DFT results

HSE predicts that rhombohedral RbYSeTe [R3m] has a calculated band gap of 2.2 eV.

LDA predicts that tetragonal Sr₂MnO₂Cl₂ [I4/mmm] (-1.6% [001] uniaxial strain) has a mean density of states in a window of roughly ±0.2 eV centred on E_F of 0.337 states/eV per atom, an electron spin polarization in an energy window around E_F of -73.64 % and a maximum local spin moment of 3.860 μ_B.

MACE-MPA-0 (machine-learned potential) predicts that ZrCo2P2 [P-3m1] (+1% uniaxial strain along [11-20]) (remark: without LO-TO splitting) has an ω_max(Γ) of 371 cm-1.

GGA-PBEsol gives tetragonal HgMgC₄N₄S₄ [I-4] (remark: without LO-TO splitting) an ω_max(Γ) of 2158 cm-1.

optB88-vdW predicts that Ti3Ta2NbMo3Al3 [Cmm2] has a mean density of states in a window of roughly ±0.4 eV centred on E_F of 0.566 states/eV per atom.

GGA-PBEsol predicts that orthorhombic CaIr₂B₂ [Fddd] (same cell size and shape as SrIr₂B₂) has a dimensionless electron–phonon coupling λ_el-ph of 0.191 and an electronic MFP λ_e (T = 300 K) of 12.22 nm.

r²SCAN gives Be2Sn2P3Sb [C2] a hole conductivity effective mass (directional harmonic mean) of 0.181 m0.

HSE predicts that orthorhombic Ta₅Nb₃Au₂ [Amm2] has a mean density of states in a window of roughly ±0.4 eV centred on E_F of 0.779 states/eV per atom and a mixing energy relative to Ta₄Au and Nb₄Au in the Fmmm structure of -3.630 meV per atom.

HSE gives TiFe2Pb [Fm-3m] a mean atomic volume of 14 A^3/atom.

PET-OMat-S (machine-learned potential) predicts that In3GaS4Te2 [P1] has a shear modulus (VRH average) of 11.44 GPa, a Young's modulus (Voigt–Reuss–Hill average) of 28.18 GPa, a highest Γ-point phonon frequency of the simulation cell of 355.6 cm-1, a mixing energy relative to Ga₂S₂Te and In₂S₂Te in the Cc structure of 3.284 meV per atom, a Poisson's ratio (Hill) of 0.232 and a polycrystalline longitudinal elastic wave velocity v_l of 2.775 km s⁻¹.

GGA-PBEsol gives rhombohedral TlMgZnBO₃Br₂ [R3] an electron effective mass m* of 0.56 m0.

HISS gives delafossite copper indium oxide [R-3m] (under +2.4% shear between [11-20] and [1-100]) a calculated band gap of 2.7 eV.

LAK predicts that rhombohedral YSbO₃ [R3m] (remark: doubtful) has a hole conductivity effective mass (directional harmonic mean) of 2.047 m0.

r²SCAN predicts that TiRhCu [C2/c] has a unit cell dimension a of 4.723 Å, a unit-cell parameter b of 7.877 Å, a c lattice constant of 4.785 Å, a calculated density of 8.576 g/cm3, an average nearest-neighbor distance of 2.517 Å and a cell angle beta (conventional cell) of 111.2 °.

HISS gives rhombohedral LaPdCuZn [R3m] (remark: without LO-TO splitting) an ω_max(Γ) of 187 cm-1.

GGA-PBEsol gives monoclinic Fr₂Rb₃KH₆ [Cm] (remark: doubtful) an electron effective mass m* of 0.41 m0.

HSE gives orthorhombic Hf₅TiIn₂ [C222] a highest Γ-point phonon frequency of the simulation cell of 221.4 cm-1 and a mixing energy relative to Ti₃In and Hf₃In in the I4/mmm structure of 17.63 meV per atom.

r²SCAN predicts that tetragonal AuBGeO₄ [I-4] (remark: doubtful) has a hole conductivity effective mass (directional harmonic mean) of 3.148 m0.

GGA-PBEsol gives tetragonal Ti₂FeIr₂NiAl₂ [P-4m2] a formation energy of -0.8 eV atom⁻¹.

LDA predicts that tetragonal Sn₄ZnTe₅ [I4] has a mean density of states in a window of roughly ±0.2 eV centred on E_F of 0.149 states/eV per atom.

In experiments on unstrained ZnSe (F-43m), the volume is 22.76 Å³/atom (diffraction). Stillinger-Weber (force field) gives zinc-blende ZnSe [F-43m] (+1.5% uniaxial strain along [110]) a mean atomic volume of 23 A^3/atom.

LDA predicts that tetragonal AsGaO₂S [P4mm] has an electron effective mass m* of 0.26 m0.

GGA-PBEsol predicts that orthorhombic CaTi₂O₄ [Cmcm] has a mean density of states in a window of roughly ±0.4 eV centred on E_F of 0.410 states/eV per atom.

Experiment gives unstrained CaO (Fm-3m) a volume of 13.92 Å³/atom (300 K, diffraction). rigid-ion Morse (force field) gives rocksalt calcium oxide ((111)-plane biaxial strain: +0.8%) a mean atomic volume of 14 A^3/atom.